DFT results

At the DFT-LDA level, Sn2PtS6 in P-3m1 shows a computed lowest direct bandgap of 1.398 eV.

According to GGA-PBE, YGaO3 in C2/m has a computed lowest direct bandgap of 2.854 eV.

According to r²SCAN, L12 ScAl3 in Pm-3m has a density of states N(E) averaged over approximately EF ± 0.2 eV of 0.301 states/eV per atom and an average Fermi velocity of 7.841 10⁵ m/s.

At the GGA-PBE level, Li2P2Te3S3 in Cm shows a conduction-band effective mass of 0.73 m₀.

At the DFT-LDA level, Co in Fm-3m shows a density of states N(E) averaged over approximately EF ± 0.2 eV of 1.100 states/eV per atom, an average Fermi velocity of 3.942 10⁵ m/s, a spin polarization near the Fermi level of -73.48 %, a G_VRH of 119.6 GPa, a VRH-averaged elastic modulus E of 310.9 GPa and a C11 of 354.6 GPa. In experiments on it, the Young's modulus is 199.7 GPa (β (fcc), 298 K) and the C11 is 225 GPa (298 K). In experiments on Co (P63/mmc), the shear modulus is 77.5 GPa (0 K).

According to PBE+U, Mn6O11F in Amm2 has an a of 2.978 Å, a lattice parameter b of 6.299 Å and a unit-cell parameter c of 19.28 Å.

According to HSE, TiO2 (anatase) has a computed lowest direct bandgap of 3.825 eV. In experiments on TiO2 (I41/amd), the smallest direct gap is 3.5 eV (anatase).

According to GGA-PBE, CsCl-type RuAl (-1% uniaxial deformation along [111]) has an a of 2.998 Å, a D_calc of 7.893 g cm⁻³, an average nearest-neighbor distance ⟨dNN⟩ of 2.575 Å, a minimum first-shell distance around Ru of 2.575 Å, a distance from ruthenium to the furthest atom in its first coordination sphere of 2.603 Å and an average transverse strain of 0.245 %. Experiment gives unstrained RuAl (Pm-3m) a = 2.992 Å (quoted from Fleischer et al.). Experiment gives unstrained RuAl (CsCl type (B2), Pm-3m) a density of 7.87 g/cm³ (theoretical density).